Computed values

According to SevenNet-l3i5 (machine-learned potential), GaLaOTe2 (space group Pca21, no. 29) has a shear modulus (Hill average) of 16.82 GPa, a Young's modulus (Hill average) of 44.08 GPa, a Poisson's ratio (Hill average) of 0.310, a longitudinal speed of sound in a polycrystal of 3.166 km/s, a transverse speed of sound in a polycrystal of 1.662 km/s and an elastic Debye temperature of 186.4 K.
At the DFT-PBEsol level, Ag4NaI5 (space group I4/mmm, no. 139) shows a bulk modulus of 38 GPa.
At the WC level, rock salt ZnSe shows a volume of 18.9 Å³/atom. Measurements on ZnSe (F-43m) find a volume of 22.76 Å³/atom (diffraction).
According to DFT-r2SCAN, BaSrCd2F8 (space group Cm) has a highest zone-centre vibration of the computed cell of 455.0 cm⁻¹.
At the DFT-PBEsol level, CuRb3I2 (space group Immm, no. 71) ((001) in-plane biaxial strain of +1.5%) shows a lowest optical phonon at the zone centre (negative if imaginary) of 34.06 cm⁻¹.
According to DFT-r2SCAN, CrV7 (space group I4/mmm, no. 139) ((001) in-plane biaxial strain of +1.5%) has a lowest optical phonon at the zone centre (negative if imaginary) of 145.1 cm⁻¹.
At the AM05 level, CaNi3B (space group P4mm) (on the lattice of CaPt3B) (remark: doubtful: a control may not isolate what it is meant to, or may not be quite as described) shows a density of states within about 0.2 eV of the Fermi level of 0.621 states/eV per atom.
According to r²SCAN+SOC, FeCrTa2 (space group Fm-3m, no. 225) has a density of states within about 0.2 eV of the Fermi level of 0.268 states/eV per atom.
At the DFT-r2SCAN level, NbN (space group I41md, no. 109) ((001) in-plane biaxial strain of +1.2%) shows a strain normal to the (001) plane of -0.532 %.
At the DFT (LDA) level, Sn4GeS4Se6 (space group P3m1, no. 156) (remark: doubtful: it includes the strain energy of another functional's geometry) shows a formation energy of -0.33 eV/atom.
According to DFT-PBEsol, CrTi2 (space group Cmcm, no. 63) ((001) in-plane biaxial strain of -1.5%) has a volume of 14.4 Å³/atom.
According to DFT-r2SCAN, AlGaAu3Sb5 (space group R3m, no. 160) has a density of 7.403 g/cm³, a mean distance to the nearest neighbour of 2.655 Å, a lattice constant a of 4.317 Å, a lattice constant c of 54.05 Å and a mean distance from the Au site to its 4 nearest neighbours of 2.671 Å.